| Compound | Space group | Case | Method | Remark | Result | measured |
|---|---|---|---|---|---|---|
| SnGe3O4 | P1 | +2.25% biaxial strain in the (001) plane | r2SCAN+rVV10 | - | lowest optical phonon at the zone centre (negative if imaginary) 92.04 cm⁻¹ | - |
| PdV | #10 | - | SevenNet-l3i5 (machine-learned potential) | - | volume 14.1 Å³/atom | - |
| Li2AgZn | P4/mmm | at 6 GPa | SOGGA | doubtful | mean Fermi velocity 9.066 10⁵ m/s | - |
| A15 PtV$_3$ | - | +2.4% biaxial strain in the (001) plane, other dimensions held | MS-PBEl | - | density of states within about 0.2 eV of the Fermi level 1.386 states/eV per atom; energy relative to the unstrained cell 24.12 meV/atom; mean in-plane stress, positive in tension 11.20 GPa | - |
| TiTaW2 | F-43m | - | BEEF-vdW | - | formation energy -0.03 eV/atom | - |
| PbV$_2$ | #139 | on the lattice of Ta2Pb | r2SCAN | - | density of states within about 0.2 eV of the Fermi level 0.827 states/eV per atom; mean Fermi velocity 2.752 10⁵ m/s | - |
| Al2TeS2 | Cc | - | LDA | - | highest zone-centre vibration of the computed cell 413.6 cm⁻¹; energy of mixing from Al2Te3 and Al2S3 in the Cc structure 38.22 meV/atom | - |
| Cd3ZnTe4 | Amm2 | -1.5% uniaxial strain along [100] | bond-order (force field) | - | energy relative to the unstrained cell 1.073 meV/atom; uniaxial stress, positive in tension -0.706 GPa | - |
| Ti4ZnCoN2 | Amm2 | -2.4% biaxial strain in the (010) plane | LDA | - | density of states within about 0.2 eV of the Fermi level 0.580 states/eV per atom | - |
| Sc3RhIn3Si2 | P-62m | - | PBEsol | - | volume 18.9 Å³/atom | - |
| AlNbTa | #74 | - | r2SCAN | without LO-TO splitting | highest zone-center phonon frequency 504 cm-1 | - |
| As$_2$Bi$_3$Ga$_2$In$_3$ | #160 | on the lattice of In3Ga2As2Sb3 | r2SCAN | - | mean distance to the nearest neighbour 2.608 Å; mean distance from the Bi site to its 4 nearest neighbours 2.745 Å | - |
| HfTaAl4 | F-43m | - | MS-B86bl | - | volume 16.4 Å³/atom | - |
| Al$_2$Ca$_2$Se$_5$ | #164 | - | HSE06+D3 | - | lowest optical phonon at the zone centre (negative if imaginary) 35.13 cm⁻¹ | - |
| AlLa$_2$O$_6$Sc | #148 | - | PBEsol | doubtful: two programs disagree under PBEsol | mean electron effective mass 2.64 m_e | - |
| FeNi5 | Cmmm | - | EAM (force field) | - | volume 11.0 Å³/atom | - |
| BeSe$_2$Zn | #122 | - | PET-OMAD-S (machine-learned potential) | - | mean lattice thermal conductivity at 300 K 17.23 W/(m K); lattice thermal conductivity across the c axis at 300 K 17.57 W/(m K); lattice thermal conductivity along the c axis at 300 K 16.54 W/(m K); mean lattice thermal conductivity at 300 K with a single isotope of each element 18.63 W/(m K) | - |
| SC16 GaAs | Pa-3 | - | HSE06 | doubtful: it includes the strain energy of another functional's geometry | formation energy -0.30 eV/atom | GaAs (F-43m): formation enthalpy = -0.384 eV/atom (298 K) |
| Ca$_2$F$_2$S | #164 | - | r2SCAN | - | theoretical band gap 4.04 eV | - |
| BS | #164 | - | r2SCAN+rVV10 | - | theoretical band gap 2.30 eV | BS (rhombohedral layered r-BS, R-3m): band gap = 3.1 eV (powder, 300 K, UV-visible absorption spectroscopy) |
| Zr3Cu2AuGa3Sn3 | P-1 | - | PBEsol | - | bulk modulus 116 GPa | - |
| GaHfZr | #194 | - | HSE06 | without LO-TO splitting | highest zone-center phonon frequency 196 cm-1 | - |
| Ga$_3$InN$_6$Sc$_2$ | #164 | - | r2SCAN | - | theoretical band gap 1.91 eV | - |
| Al$_4$LaY$_5$ | #123 | - | HSE06 | - | theoretical band gap 0.00 eV | - |